DFT results

Formula & Space group & System & Functional & Volume per atom [Å³/atom] & measured \\
\hline
AuCu3-type ScIn$_{3}$ & - & biaxially strained by -1.5% in the (111) plane & r²SCAN & 22.3 & unstrained ScIn3 (Pm-3m): volume = 22.18 Å³/atom (diffraction) \\
ordered AlSe$_{0.75}$S$_{0.25}$ & P3m1 & - & r²SCAN+rVV10 & 24.2 & - \\
orthorhombic CsPbBr3 & Pnma & +2% uniaxial strain along [100] & MACE-MPA-0+D3(BJ) (machine-learned potential) & 38.1 & unstrained CsPbBr3 (Pnma): volume = 39.83 Å³/atom (diffraction) \\
Ta$_{3}$V$_{3}$GaGe & R3 & - & PET-MAD-S 1.6 (machine-learned potential) & 15.3 & - \\